compound & space group & case & functional & remark & calculated VBM–CBM gap [eV] & experiment \\
\hline
hexagonal magnesium tungsten aluminum carbide (MgW4AlC2) & #187 & - & r²SCAN+SOC & - & 0.00 & - \\
tetragonal Na2 O4 Te1 & #139 & - & PBEsol0 & - & 3.77 & - \\
rhombohedral Ti3Mo2 intermetallic & #166 & - & HSE06 & - & 0.00 & - \\
trigonal Al1 B3 P2 Sb2 & #156 & - & r²SCAN+SOC & doubtful: the gap is so narrow that the bands may be crossed or inverted & 0.11 & - \\
orthorhombic I2 O4 Pb3 Se1 & #38 & - & CAM-B3LYP & - & 4.63 & - \\
hexagonal aluminum phosphide (AlP) & #187 & - & HSE06 & - & 0.00 & AlP (F-43m): band gap = 2.45 eV (300 K) \\
monoclinic yttrium hafnium zirconium nitride (Y4HfZrN6) & #12 & - & HSEsol & - & 0.00 & - \\
Ta10SiGe & C2/m & - & HSE06 & - & 0.00 & - \\
rhombohedral copper silicide (Cu3Si2) & #166 & [0001], [1-100] shear strain component = +3.38% & HSE06 & - & 0.00 & - \\
monoclinic Al1 B3 P4 & #8 & under biaxial strain of +0.8% in the (010) plane & r2SCAN & - & 0.66 & - \\
delafossite AgAlO2 & #166 & at p = 6 GPa & HSE06 & - & 2.93 & AgAlO2 (3-layer polytype, R-3m) at ambient pressure: band gap = 3.2 eV (powder, diffuse reflectance) \\
rhombohedral B2 P1 Sb1 & #160 & +0.5% [0001] uniaxial strain & LDA & - & 0.26 & - \\
monoclinic Cl1 Hf1 S2 Tl1 & #11 & +3% [010] uniaxial strain & HISS & - & 2.56 & - \\
InGa3Al2N6 & C222 & - & Hartree-Fock & - & 10.46 & - \\
tetragonal beryllium magnesium selenide (BeMg3Se4) & #121 & same cell size and shape as BeMg3S4 & TASK & - & 4.32 & - \\
rhombohedral ErOF & - & - & HSE06 & - & 6.13 & - \\
cubic Ta3In intermetallic & #223 & at p = 6 GPa & HSE06 & - & 0.00 & - \\
wurtzite AlSb & - & under biaxial strain of -0.75% in the (0001) plane & HSE06 & - & 1.63 & unstrained AlSb (phase not stated): band gap = 1.6 eV (indirect, conduction minimum at X) \\
tetragonal RuIn3 intermetallic & #136 & under biaxial strain of +2% in the (110) plane & HSE06 & - & 0.50 & - \\
cubic mercury cadmium selenide (HgCd3Se4) & #215 & same cell size and shape as HgZn3Se4 & r²SCAN-L & - & 0.77 & - \\
rhombohedral C4 Ge1 Si3 Sn2 & #160 & at p = 1.5 GPa & HSEsol & - & 0.00 & - \\
cubic HfPd2In intermetallic & #225 & - & WC & - & 0.00 & band gap = 0 eV (Heusler, a metal, no gap) \\
W3N & P6322 & on the lattice of Ti3N & r2SCAN & - & 0.00 & - \\
3R beta-CuCNS & #160 & - & evGW0@r²SCAN & - & 3.44 & band gap = 3.6 eV (beta, hexagonal (rhombohedral), powder, UV-visible absorption) \\
trigonal cadmium zinc telluride (CdZnTe2) & #156 & same cell size and shape as MgZnTe2 & GLLB-SC & - & 1.42 & - \\
chalcopyrite MgGeP2 & - & [100], [001] shear strain component = +2.25% & WC & - & 1.30 & unstrained MgGeP2 (sphalerite, F-43m): band gap = 2.0 eV \\
orthorhombic ZrRuAuZn intermetallic & #47 & same cell size and shape as ZrRuRhZn & rev-vdW-DF2 & - & 0.00 & - \\
monoclinic S7 Sb8 Te5 & #6 & - & rVV10 & - & 0.48 & - \\
monoclinic hafnium sulfide (Hf5S) & #12 & - & r2SCAN & - & 0.00 & - \\
cubic Ge1 Mg4 O8 Sn1 & #216 & - & HSE06 & - & 4.50 & - \\
rhombohedral potassium sodium bismuth bromide (KNa2BiBr6) & #146 & under biaxial strain of +1.6% in the (0001) plane & HISS & - & 4.83 & - \\
V2W2CN & I-4m2 & on the lattice of Ti2W2CN & TPSS & - & 0.00 & - \\